Calculated properties

Q: What does evGW0@r2SCAN give for stannite Cu2CdGeSe4 [I-42m] (-1.2% biaxial strain in the (001) plane)?
A: The calculated Eg (direct) is 0.452 eV.
Measurements on unstrained Cu2CdGeSe4 (α, stannite type, I-42m) find a band gap of 1.2 eV.

Task: estimate the DFT (PBEsol) result for wurtzite CdSe [P6₃mc, hexagonal] (+0.8% biaxial strain in the (11-20) plane).
Answer: calculated Eg (direct) 0.469 eV
Measurements on unstrained CdSe (P63mc) find a band gap of 1.7 eV (bulk).

Q: What does DSH give for Rb2LiBi [Cmcm] (-2% biaxial strain in the (001) plane)?
A: The calculated Eg (direct) is 1.472 eV.

Task: estimate the DFT (r2SCAN) result for wurtzite CdO.
Answer: calculated Eg (direct) 0.161 eV
Measurements on CdO (Fm-3m) find a smallest direct gap of 2.28 eV.

Q: What does hybrid DFT (HSE06) give for AlInSc₂N₄ [Cmmm, orthorhombic]?
A: The calculated Eg (direct) is 2.070 eV.

Q: What does hybrid DFT (HSE06) give for Ta₂NaCsO₆ [Fm-3m, cubic]?
A: The calculated Eg (direct) is 3.429 eV.

Q: What does SOGGA11-X give for InBa₂O₃Br [P4/nmm, tetragonal]?
A: The calculated Eg (direct) is 5.707 eV.

Task: estimate the hybrid DFT (HSE06) result for ZnCd2C3N6 [C2/m] (-1% biaxial strain in the (010) plane).
Answer: calculated Eg (direct) 3.719 eV

Q: What does CAM-B3LYP+SOC give for chalcopyrite GaLiSe₂?
A: The calculated Eg (direct) is 5.630 eV.
As measured, GaLiSe2 (I-42d) has a band gap of 3.4 eV (powder, optical band gap).

Q: What does HSE06+D3 give for CuCN [R3m]?
A: The calculated Eg (direct) is 4.412 eV.

Q: What does MVS give for Ta₂K₃SbO₉ [P-3m1, trigonal]?
A: The calculated Eg (direct) is 3.953 eV.

Task: estimate the hybrid DFT (HSE06) result for Rb₃AsO₄ [P6₃, hexagonal].
Answer: calculated Eg (direct) 3.954 eV, GH 3.51 GPa, VRH-averaged elastic modulus E 9.36 GPa, c11 10.38 GPa, c12 7.02 GPa and c13 8.94 GPa

Q: What does hybrid DFT (HSE06) give for Pt₃Ti₃GeSi₂ [Imm2, orthorhombic]?
A: The calculated Eg (direct) is 1.832 eV.

Task: estimate the hybrid DFT (HSE06) result for Sc₂SbAsO₆ [R3m, rhombohedral] (-0.8% biaxial strain in the (10-10) plane).
Answer: calculated Eg (direct) 5.237 eV, energy difference ΔE with respect to the unstrained lattice 0.789 meV/atom and mean in-plane stress σ∥ (positive = tensile) -1.075 GPa

Task: estimate the DFT (PBEsol) result for ScSr₂SbO₆ [I4/m, tetragonal].
Answer: calculated Eg (direct) 3.742 eV

Q: What does DD-r2SCANH give for KBaAs [F-43m]?
A: The calculated Eg (direct) is 2.305 eV.